DFT (r2SCAN) run on HfZr2Co9 [R-3m], (10-14) surface finished: surface energy = 2.38 J/m2
DFT (r2SCAN) run on orthorhombic RhMo₅V₆ [Immm, no. 71] finished: shear modulus = 97 GPa, Young's modulus = 257 GPa
r2SCAN+rVV10 run on PdGeSe [P213] finished: theoretical band gap = 0.06 eV
hybrid DFT (HSE06) run on tetragonal FeCu₄La₄BaO₁₃ [P4/m, no. 83] finished: theoretical band gap = 0.00 eV
HSE06+D3 run on CBr3F [Pnma] finished: theoretical band gap = 4.79 eV
DFT (r2SCAN) run on tetragonal ordered AgIn₀.₅Ga₀.₅Se₂ [I4̄, no. 82] finished: lattice thermal conductivity in its best direction at 300 K by the Boltzmann equation in r2SCAN = 0.70 W/(m K)
r2SCAN+rVV10 run on Li3SbO4 [P2/c] finished: lattice thermal conductivity along a at 300 K by the Boltzmann equation in r2SCAN = 4.53 W/(m K), lattice thermal conductivity along b at 300 K by the Boltzmann equation in r2SCAN = 4.88 W/(m K), lattice thermal conductivity along c at 300 K by the Boltzmann equation in r2SCAN = 6.07 W/(m K), free path beyond which half of the heat is carried at 300 K by the Boltzmann equation in r2SCAN = 38.8 nm, mean lattice thermal conductivity with one isotope of each element at 300 K by the Boltzmann equation in r2SCAN = 5.15 W/(m K), share of the heat-carrying phonons' scattering that is by four-phonon collisions at 300 K by the Boltzmann equation in r2SCAN = 8.1 %
DFT (r2SCAN) run on orthorhombic PtNi₄La [Cmmm, no. 65] finished: net moment = 0.29 μB/atom
DFT (r2SCAN) run on Ca2RhZn6 [R-3m] finished: highest vibration at Γ, without the longitudinal shift = 247 cm⁻¹, lowest optical vibration = 48 cm⁻¹, frequency of Ca in step with its own copies = 172.7 cm⁻¹
DFT (r2SCAN) run on orthorhombic zirconium monogermanide (ZrGe) [Pnma, no. 62], (211) slab finished: surface energy = 1.49 J/m2
r2SCAN+rVV10 run on hexagonal Ni₃NaS₃ [P6₃/m, no. 176] finished: energy of formation = -0.63 eV/atom
AMSET without the carriers' screening of phonons (r2SCAN's bands fitted to HSE06's, with spin-orbit coupling) run on hexagonal NbKSe₂ [P6₃/mmc, no. 194] finished: mobility of holes at 600 K by AMSET = 65 cm²/(V s), peak power factor with holes at 600 K by AMSET = 27.7 μW/(cm K²), Seebeck coefficient with 10¹⁹ holes per cm³ at 600 K by AMSET = 403 μV/K, peak figure of merit with holes at 600 K for an assumed lattice = 1.10, mobility of holes at 600 K by AMSET along the second-best axis = 79 cm²/(V s), rate at which polar phonons scatter holes in the pure crystal at 600 K = 40.9 per ps
DFT (r2SCAN) run on rhombohedral AuAgPd₂ [R3m, no. 160] finished: root-mean-square Fermi velocity = 5.26 10⁵ m/s, plasma frequency along a = 5.85 eV, plasma frequency along b = 5.85 eV, plasma frequency along c = 4.62 eV
DFT (r2SCAN) run on monoclinic InZr₄N [P2/m, no. 10] finished: net moment = 0.00 μB/atom
DFT (r2SCAN) run on tetragonal ordered Cd₀.₂Zn₀.₈O [I4̄m2, no. 119] finished: density = 5.99 g/cm³, energy above competing phases = 38 meV/atom, cohesive energy = 3.64 eV/atom
DFT (r2SCAN) run on rhombohedral SnPdF₆ [R3̄, no. 148] finished: volume = 14.1 Å³/atom
an optimally tuned hybrid (PBE-based) run on monoclinic tellurium pentoxide (Te₂O₅) [P2₁, no. 4] finished: tuned share of exact exchange at short range = 24.6 %, spread of the Wannier function that it's tuned on = 0.92 Å²
DFT (r2SCAN) run on trigonal Al₈Ag [P3̄m1, no. 164], spin-orbit: if heavy finished: logarithmic mean energy of the phonons that couple = 25.6 meV, product of λ and the phonons' mean square energy in r2SCAN, with any correction for spin-orbit coupling = 290 meV²
DFT (r2SCAN) run on beta-Ta [P42/mnm] finished: shear modulus = 66 GPa, Young's modulus = 178 GPa; vs experiment: Ta (P42/mnm): Young's modulus = 188 GPa (film, nanoindentation); Ta (bcc, Im-3m): shear modulus = 68.6 GPa
DFT (r2SCAN) run on hexagonal Ni₆DySi₄ [P6̄m2, no. 187] finished: ratio of the second-greatest to the greatest of the three principal plasma energies = 0.75, share of sunlight that a flat surface absorbs = 46 %, transmittance of daylight through a film 10 nm thick = 28 %, plasmonic quality −ε1/ε2 at 633 nm = 0.00, reflectance at 633 nm = 50 %, contrast of the reflectance between polarisations at 633 nm = 1 points
r2SCANh run on monoclinic CaGe₄O₉ [C2, no. 5] finished: theoretical band gap = 5.03 eV
r2SCAN+rVV10 run on rhombohedral Sn₂Ni₂TiSc [R3m, no. 160] finished: bulk modulus = 122 GPa
DFT (r2SCAN) run on orthorhombic Cu₄Pd [Cmmm, no. 65] finished: density = 9.83 g/cm³, energy above competing phases = 1 meV/atom, cohesive energy = 4.02 eV/atom, states at Fermi level = 0.29 per eV per atom
r2SCAN+U run on trigonal CrTbTeO₆ (112̄4) surface [P3̄1c, no. 163] finished: surface energy = 1.41 J/m2
r2SCAN+rVV10, quasi-harmonic to first order run on orthorhombic CuGeAsTe [Pca2₁, no. 29] finished: thermal expansion along c at 300 K by r2SCAN = 10.3 10⁻⁶/K
DD-RSH-CAM with spin-orbit coupling run on CaLa2S4 [I-42d] finished: theoretical excess of the least direct gap over the band gap by DD-RSH-CAM = 0.00 eV
r2SCAN+rVV10 run on triclinic TiSr₄N₄ [P1̄, no. 2] finished: lattice thermal conductivity in its best direction at 300 K by the Boltzmann equation in r2SCAN = 3.21 W/(m K)
r2SCAN+rVV10 run on chalcopyrite cadmium silicon diphosphide finished: largest acousto-optic figure of merit for longitudinal sound = 16.69 10⁻¹⁵ s³/kg, largest Brillouin figure n⁷p²/ρv = 158 10⁻⁹ m² s/kg, change of the mean refractive index with pressure = -3.42 10⁻³ per GPa, largest stress-optic coefficient = 39.06 per TPa
Boltzmann equation in the hybrid HSE06 run on orthorhombic CuYBaS₃ [Cmcm, no. 63] finished: share of the lattice thermal conductivity that is tunnelling between modes at 300 K by the Boltzmann equation in HSE06 = 5.80 %, ratio of the best direction's lattice thermal conductivity to the worst's at 300 K by the Boltzmann equation in HSE06 = 1.99, lattice thermal conductivity in its worst direction at 300 K by the Boltzmann equation in HSE06 = 1.76 W/(m K), mean width of the phonons, as a share of their frequency, at 300 K by the Boltzmann equation in HSE06 = 2.41 %, mean lattice thermal conductivity at 300 K by the Boltzmann equation in HSE06 = 2.37 W/(m K), mean lattice thermal conductivity in HSE06 at 300 K in grains of 50 nm = 1.6 W/(m K)
hybrid DFT (HSE06) run on orthorhombic InCuTeS [I2₁2₁2₁, no. 24] finished: theoretical band gap = 0.92 eV
G₀W₀@r2SCAN (with r2SCAN's spin-orbit coupling added) run on tetragonal ordered Mg₀.₂₅Zn₀.₇₅Te [I4̄2m, no. 121] finished: theoretical excess of the least direct gap over the band gap by G0W0 with spin-orbit coupling = 0.00 eV
DFT (r2SCAN) run on tetragonal Si₂BP [I4̄2d, no. 122] finished: volume = 15.2 Å³/atom